DFT results

PdPt3 in Pm-3m (+3.6% shear strain between [110] and [001]) was studied in GGA-PBEsol, where its density of states within about 0.2 eV of the Fermi energy equals 1.764 states/eV per atom, its strain-induced change in total energy equals 5.024 meV/atom and its stress in shear equals 3.314 GPa.
Within GGA-PBE, rhombohedral Ti2NiFeO6 in R3 (under biaxial strain of -2% in the (0001) plane) is found to have a volume per atom of 10 A^3/atom.
monoclinic Sn2GeSi7 in Cm (under biaxial strain of -2% in the (010) plane) was studied in GFN1-xTB (tight binding), where its volume per atom equals 23 A^3/atom.
Within SCAN, orthorhombic HgPbSeTe in Pmm2 (remark: doubtful: it includes the strain energy of another functional's geometry) is found to have a ΔHf of -0.2 eV atom⁻¹.
Within GGA-PBEsol, rhombohedral Ge2C3 in R3m is found to have a ΔHf of 0.8 eV atom⁻¹.
Within WC, hexagonal GaInO3 in P63/mmc is found to have a hole effective mass (harmonic mean over directions) of 1.530 m_0.
Within GGA-PBEsol, orthorhombic NbZrSi2 in Immm is found to have a ΔHf of -0.5 eV atom⁻¹.
CuAu-ordered GaAlN2 in P-4m2 (-1.5% biaxial strain in the (110) plane) was studied in GW (G0W0 from PBE), where its calculated minimum direct band gap equals 3.903 eV.
2H-gold was studied in LAK, where its volume per atom equals 19 A^3/atom. In experiments on Au (P63/mmc), the volume is 17.77 Å³/atom (diffraction).
Within HSE06@PBE, trigonal Mg2PBr in P3m1 (under biaxial strain of -3.6% in the (0001) plane) is found to have a calculated minimum direct band gap of 2.310 eV.
orthorhombic Fe4AlZr in Pmma (moments aligned ferromagnetically) was studied in GGA-PBEsol, where its volume per atom equals 13 A^3/atom.
trigonal AlZrHfN3 in P3m1 was studied in r²SCAN, where its density equals 8.724 g/cm^3, its mean nearest-neighbor separation equals 2.146 Å, its a equals 3.099 Å, its unit cell dimension c equals 7.750 Å and its mean bond length between the Al site and its 6 nearest neighbours equals 2.109 Å.
Within GGA-PBE, rhombohedral Zr3Hf2N5 in R-3m is found to have a volume per atom of 12 A^3/atom.
Within GGA-PBE, orthorhombic Mo3NbTi2 in Cmmm (under biaxial strain of -1.2% in the (001) plane) is found to have a density of states within about 0.2 eV of the Fermi energy of 1.109 states/eV per atom.
tetragonal AlCoRuNb in P4mm was studied in GGA-PBEsol, where its softest optical mode frequency at q = 0 (negative if unstable) equals 162.5 cm-1.
Within GGA-PBE, monoclinic NiPdCo2Ge4 in Pm (constrained to the Pt2PdNiGe4 lattice) is found to have a density of states within about 0.2 eV of the Fermi energy of 0.443 states/eV per atom.
Within GFN1-xTB (tight binding), NbW6 in C2/m (+2% biaxial strain in the (001) plane) is found to have a volume per atom of 17 A^3/atom.
Within GGA-PBEsol, tetragonal CdCaO2 in P4/mmm is found to have a volume per atom of 14 A^3/atom.
Within r²SCAN, trigonal Zn3Hg3SeTe5 in P3m1 (biaxially strained by +1.5% in the (0001) plane, cell otherwise fixed) is found to have a mean nearest-neighbor separation of 2.701 Å, a shortest Hg–neighbor distance in the first coordination shell of 2.685 Å and a first-shell Hg bond distance (max.) of 2.834 Å.
Within r2SCAN+rVV10, monoclinic Ti3HfSi4 in P21/m (under biaxial strain of +1.5% in the (001) plane) is found to have a density of states within about 0.4 eV of the Fermi energy of 0.376 states/eV per atom.
rhombohedral GaAl2InO6 in R3 (under biaxial strain of +3% in the (0001) plane) was studied in GGA-PBE, where its strain-induced change in total energy equals 23.74 meV/atom and its average in-plane stress (σxx + σyy)/2 (tensile > 0) equals 12.45 GPa.
monoclinic Al3InN4 in Pm was studied in GGA-PBE, where its volume per atom equals 12 A^3/atom.
Within CHGNet 0.3.0 (machine-learned potential), orthorhombic SnCuMg6 in Amm2 (under biaxial strain of +2% in the (001) plane) is found to have a volume per atom of 21 A^3/atom.
Within GGA-PBEsol, CdBe2N2 in P-3m1 is found to have a compression modulus of 187 GPa.
Within GGA-PBE, tetragonal In3PSb2 in I4/mmm is found to have a ΔHf of 0.1 eV atom⁻¹.
tetragonal ZrHfSe4 in P4/mmm was studied in LDA (remark: doubtful), where its density of states within about 0.2 eV of the Fermi energy equals 0.398 states/eV per atom.
An isolated sheet of MoWS4 was studied in LDA (remark: without LO-TO splitting), where its maximum zone-center phonon frequency (no LO-TO splitting) equals 465 cm-1.
Within rigid-ion Morse (force field), trigonal ZnMgO2 in P3m1 (under biaxial strain of -4.5% in the (0001) plane) is found to have a volume per atom of 11 A^3/atom.
Within MACE-MPA-0+D3(BJ) (machine-learned potential), trigonal W2S3Se in P3m1 is found to have a volume per atom of 18 A^3/atom.
Within LDA, hexagonal Al2Cd3Ge3C2 in P-6m2 (under 3 GPa pressure) is found to have a density of states within about 0.2 eV of the Fermi energy of 0.450 states/eV per atom.
Within PET-OMat-S (machine-learned potential), orthorhombic GaInN2 in Pmmn is found to have a volume per atom of 13 A^3/atom.
Within GGA-PBE, Ta4NbN5 in P-6m2 is found to have a density of states within about 0.2 eV of the Fermi energy of 0.037 states/eV per atom.